Computed values

* P-gold(I) bromide, -0.8% biaxial strain in the (001) plane: PBE0@PBE calculated band gap 3.11 eV
* Ge2Sc2Te5 (space group #164), -0.75% biaxial strain in the (0001) plane: LDA calculated band gap 0.40 eV
* LaLuAl2O6 (lanthanum lutetium aluminum oxide) (space group #121): HSE06@PBE calculated band gap 5.58 eV
* zinc-blende gallium phosphide (space group #216): GW (G0W0@PBE) calculated band gap 2.18 eV [experiment: band gap = 2.26 eV (approximate)]
* InGaAlN3 (space group Cm), +3% biaxial strain in the (001) plane: HSE06@PBE calculated band gap 2.16 eV
* GaAl2N3 (space group Immm), +1.6% uniaxial strain along [100]: HSE06@PBE calculated band gap 3.97 eV [experiment: GaAl2N3 (alloy, P63mc): band gap = 4.87 eV (film, optical transmittance and reflectance)]
* wurtzite MgO (space group P63mc), +2.4% uniaxial strain along [0001]: GW (G0W0@PBE) calculated band gap 5.73 eV [experiment: unstrained MgO (magnesia, Fm-3m): band gap = 7.8 eV]
* Hf2ZrSSe5 (space group P3m1), -0.8% biaxial strain in the (0001) plane: HSE06 calculated band gap 0.79 eV
* Ir5B4 (iridium boride) (space group #194), +3% biaxial strain in the (0001) plane: RPBE calculated band gap 0.00 eV
* Bi2S3 (bismuth sulfide), two-dimensional structure, on the lattice of Bi2Se3: HSE06 calculated band gap 1.44 eV
* tetragonal lead titanate (space group #99): GW (G0W0@PBE) calculated band gap 3.29 eV
* M'-yttrium tantalate (space group #13): GW (G0W0@PBE) calculated band gap 5.73 eV [experiment: optical gap = 5.1 eV (at an unstated temperature, from absorption and luminescence, on a powder)]
* PtPdSi2 (platinum palladium silicide) (space group #31), +1% uniaxial strain along [100]: r2SCAN calculated band gap 0.00 eV
* Zn2As2O7 (zinc pyroarsenate) (space group #12): LDA calculated band gap 2.07 eV
* Al2Se3 (aluminum selenide) (space group #164), +2.4% uniaxial strain along [1-100]: HSE06@PBE calculated band gap 0.84 eV [experiment: unstrained Al2Se3 (wurtzite, P63mc): band gap = 3.1 eV (298 K)]
* In3SbSe3Te3 (space group Pm), on the lattice of Bi3SbSe3Te3: HSE03 calculated band gap 0.00 eV
* FePtNi2 (space group P4mm): PBE calculated band gap 0.00 eV
* Cu2O (space group Pn-3m), -3% uniaxial strain along [111]: HSE06 calculated band gap 2.04 eV [experiment: unstrained Cu2O (Pn-3m): band gap = 2.2 eV (0 K)]
* AuIInN (space group #160), on the lattice of AuGaNI: r2SCAN+D3(BJ) calculated band gap 0.00 eV
* Sr2TiSnO6 (strontium titanium tin oxide) (space group #225): r2SCAN calculated band gap 3.58 eV
* GeC (germanium carbide) (space group #156): GW (G0W0@PBEsol) calculated band gap 2.59 eV
* 8H-silicon carbide (space group #186), +1.5% uniaxial strain along [11-20]: HSE06 calculated band gap 2.54 eV [experiment: unstrained SiC (8H, P63mc): band gap = 2.86 eV (indirect, exciton gap)]
* Ag3VO4 (space group P-1): PBEsol (remark: doubtful: it relaxed to a cell whose proportions differ from the given one's by over 8%) calculated band gap 0.81 eV
* NbMoS4 (niobium molybdenum sulfide), two-dimensional structure, +3% uniaxial strain in its plane, at right angles to a shortest lattice vector, other dimensions held: LDA calculated band gap 0.00 eV
* GaAl5Sb6 (space group Pm): PBEsol calculated band gap 0.81 eV
* ordered RuGe0.25Si0.75 (space group #146), +1.2% biaxial strain in the (11-20) plane: PBE (remark: doubtful: the gap is so narrow that the bands may be crossed or inverted) calculated band gap 0.14 eV
* CaSr3O8 (space group R-3): HSE06@PBE calculated band gap 5.31 eV
* CSi5 (space group #187), +1% biaxial strain in the (0001) plane: revTPSS calculated band gap 0.00 eV
* AuLi5Cl6 (gold lithium chloride) (space group #146): PBE0@PBE calculated band gap 4.74 eV
* ordered W0.25Mo0.75N (space group #10): AM05 calculated band gap 0.00 eV
* Ta5SbAs3 (space group Cm), -1% biaxial strain in the (001) plane: PBE calculated band gap 0.00 eV
* GeN4Si2 (space group #11), -1% biaxial strain in the (001) plane: PBE0@PBE calculated band gap 5.91 eV